Calculated properties

Cu2CoSiS4 (I-42m) by rMS-RPBEl (remark: not the ground state) → net spin moment 0.4 μ_B/atom
MnGaGe (P4/nmm, #129) by rVV10 → net spin moment 0.7 μ_B/atom; vs expt.: saturation moment per atom 0.5533 μB (4.2 K, saturation magnetization)